First-principles data

DFT (PBEsol) gives MgBi2 (C2/m) a volume of 27.9 Å³/atom. hybrid DFT (HSE06) gives Ba substituting for Sr in Sr2FeReO6 (I4/m) (1 in 6) (remark: doubtful) a net spin magnetization integrated over the cell of 9 Bohr magnetons and a maximum site-projected spin moment of 4.100 Bohr magnetons. hybrid DFT (HSE06) predicts that the (110) surface plane of SrPSe₃ (P2₁/c, #14) (9.2 Å slab) (remark: doubtful: the gap is so narrow that the bands may be crossed or inverted) has a calculated bandgap energy of 0.04 eV. vdW-DF-cx predicts that Ti₂NbGe₂ (P4/mbm, #127) has an average DOS within approximately ±0.4 eV of the Fermi level of 0.556 states/eV per atom. hybrid DFT (HSE06) gives the (010) surface plane of Cd₄ZnS₄Se (Imm2, #44) (8.1 Å slab) a calculated Eg^dir of 2.468 eV. hybrid DFT (HSE06) gives the (110) surface plane of baddeleyite-type TaNO (3.5 Å slab) a valence band maximum below the vacuum level of 6.37 eV. DFT (r2SCAN) gives a neutral Ni vacancy (next to 1 Al and 11 Ni) in Ni8Al (I4/mmm) (27-atom cell) an average DOS within approximately ±0.4 eV of the Fermi level of 1.005 states/eV per atom, a spin polarization near EF of -62.35 %, a net spin magnetization integrated over the cell of 12.58 Bohr magnetons and a maximum site-projected spin moment of 0.679 Bohr magnetons. HSE06+D3 gives a 2D sheet of boron monoselenide (BSe) (Fmm2, #42) (3-layer) a calculated Eg^dir of 3.873 eV. hybrid DFT (HSE06) predicts that the (001) surface plane of TaCo₂B₄ (Immm, #71) (6.2 Å slab) has an E_vac − EF of 5.29 eV. DFT (r2SCAN) predicts that ordered Mg₀.₇₅Hg₀.₂₅S (Pmn2₁, #31) has an a of 8.113 Å, a unit-cell parameter b of 7.026 Å and a lattice parameter c of 6.584 Å. When YNbO4 (C2/c) is measured, the band gap is 4.4 eV (transmittance). N12-SX predicts that yttrium orthoniobate (YNbO₄) (I4₁/amd, #141) has a calculated bandgap energy of 5.87 eV. HISS gives the (311) surface plane of L12 Pt₃Al (5.8 Å slab) (remark: doubtful: it includes the strain energy of another functional's geometry) an E_surf of 2.16 J m-2. r2SCAN+SOC predicts that the (100) surface plane of TiTa₂NbC₄ (I-4m2, #119) (4.4 Å slab) has an E_vac − EF of 3.28 eV. DFT (PBEsol) predicts that LaHS₂ (P2₁/m, #11) has a heat of formation of -1.46 eV per atom. DD-PBE0 gives AgH₃NBr (P2₁/m, #11) a calculated widest gap in the density of states around EF of 4.642 eV and a calculated energy gap between occupied and unoccupied states of 4.642 eV. rVV10 predicts that a 2D sheet of Nb₂AgF₁₂ (P-1, #2) (2-layer) has an average DOS within approximately ±0.2 eV of the Fermi level of 0.376 states/eV per atom. HSE12s predicts that the (110) surface plane of CsCl₂ (I4/mmm, #139) (10.0 Å slab) has a calculated Eg^dir of 4.161 eV. optPBE-vdW gives the (010) surface of CaNi2P4 (Fddd) (9.2 Å film) (remark: doubtful: it includes the strain energy of another functional's geometry) an E_surf of 1.07 J m-2. PBEsol+SOC predicts that MgSc₂Ir (Fm-3m, #225) has an average DOS within approximately ±0.2 eV of the Fermi level of 0.760 states/eV per atom and a mean Fermi velocity ⟨vF⟩ of 2.722 10⁵ m/s. DFT (PBEsol) predicts that KRb3AuBr2Cl (Pm) has a volume of 37.8 Å³/atom. DFT (r2SCAN) gives Hg substituting for In (site 4 of 5) in In7GaP6Sb2 (Cm) (1 in 14) a substitution energy E_sub of 1.42 eV. SOGGA predicts that the (101) surface of CoSn4 (P4/nbm) (8.3 Å film) has an average DOS within approximately ±0.2 eV of the Fermi level of 0.605 states/eV per atom. vdW-DF3-opt1 gives bromine-site chlorine (Cl_Br) (next to 3 Na and 3 Sn) in a sheet of sodium tin tribromide (NaSnBr₃) (1 out of 12) (remark: doubtful: it includes the strain energy of another functional's geometry) a substitution energy E_sub of -0.19 eV. As measured, LiGaO2 (Pna21) has a band gap of 5.6 eV (powder, optical band gap). GW (G₀W₀@HSE06) gives LiGaO2 (R3m) a calculated bandgap energy of 3.61 eV. DFT (PBEsol) gives VFe2NiPt2 (I4mm) a heat of formation of -0.27 eV per atom. DFT (LDA) gives RbMg₃CdP₃ (Pmm2, #25) a calculated bandgap energy of 1.16 eV. DFT (PBEsol) predicts that Ti₅Al₁₁ (P4mm, #99) has an average DOS within approximately ±0.4 eV of the Fermi level of 0.473 states/eV per atom. DFT (r2SCAN) predicts that a neutral calcium antisite on the barium site (Ca_Ba) in BaCaCuBiO₅ (P4mm, #99) (36-atom supercell, referenced to the pure elements) has a formation energy E_f of 0.31 eV. DFT (r2SCAN) predicts that NiPtBi2O8 (P2/m) has an a of 4.669 Å, a unit-cell parameter b of 6.615 Å and a lattice parameter c of 4.693 Å. r2SCAN+D3(BJ)-ATM+SOC gives the (11-20) surface of Ta2AlC (R3m) (6.1 Å film) (remark: doubtful: it includes the strain energy of another functional's geometry) an E_surf of 3.15 J m-2. DFT (r2SCAN) gives the (110) surface plane of CaY₂Pd (P4/mmm, #123) (5.0 Å slab) an E_vac − EF of 2.83 eV. DFT (r2SCAN) predicts that the (11-20) surface plane of Ti₄AuInC₂ (P-6m2, #187) (6.1 Å slab) has an average nearest-neighbor distance of 2.242 Å, a slab thickness between the outermost nuclei of 4.615 Å and a shortest nearest-neighbor distance of 1.975 Å.